Relaxed structures from a DFT study of interstitial C in GaSb (F-43m)

They can include metastable forms and reference structures, such as a clean host or a free molecule. Learned potentials proposed many of the starting structures, and made any amorphous part.

A periodic cell (CGa27Sb27, charge +2), relaxed in HSE06 with forces of up to 0.18 eV/Å left:
55
Lattice="9.157 0 -9.157 0 9.157 -9.157 9.157 9.157 0" pbc="T T T"
Ga 15.403 15.408 -18.243
C 9.174 9.073 -17.267
Sb 13.727 13.715 -16.885
Sb 10.531 10.522 -16.566
Sb 16.931 16.899 -16.472
Ga 12.223 9.089 -15.157
Sb 13.706 10.72 -13.774
Sb 10.717 13.688 -13.793
Sb 16.749 13.754 -13.78
Sb 13.771 16.744 -13.807
Sb 10.738 7.588 -13.592
Sb 7.605 10.705 -13.597
Ga 6.104 6.113 -12.205
Ga 12.21 12.221 -12.189
Ga 12.276 6.06 -12.094
Ga 9.166 9.157 -12.137
Sb 10.827 16.669 -11.009
Sb 16.666 10.837 -10.945
Sb 10.652 4.534 -10.675
Sb 7.616 7.612 -10.663
Sb 13.798 7.652 -10.652
Sb 4.532 10.637 -10.683
Sb 10.701 10.693 -10.655
Sb 13.733 13.747 -10.674
Sb 7.662 13.783 -10.662
Ga 6.105 3.062 -9.158
Ga 9.149 6.098 -9.151
Ga 6.088 9.164 -9.154
Ga 9.158 12.228 -9.152
Ga 12.181 15.304 -9.178
Ga 12.064 2.923 -9.146
Ga 12.225 9.163 -9.148
Sb 10.691 7.614 -7.656
Sb 7.62 10.688 -7.654
Sb 7.628 4.558 -7.631
Sb 4.546 7.636 -7.641
Sb 13.757 10.682 -7.639
Sb 10.679 13.767 -7.648
Ga 12.223 6.08 -6.168
Ga 9.155 9.161 -6.158
Ga 6.08 12.231 -6.158
Ga 3.065 3.087 -6.149
Ga 6.06 6.091 -6.137
Ga 6.085 0.102 -6.005
Ga 9.059 3.074 -6.008
Ga 0.105 6.071 -5.976
Sb 7.612 7.618 -4.662
Sb 10.687 10.694 -4.665
Sb 4.576 4.562 -4.57
Ga 9.116 6.04 -3.198
Ga 6.044 9.136 -3.166
Ga 12.288 9.188 -3.226
Ga 9.183 12.283 -3.188
Ga 6.057 3.117 -2.946
Ga 9.174 9.167 -0.849
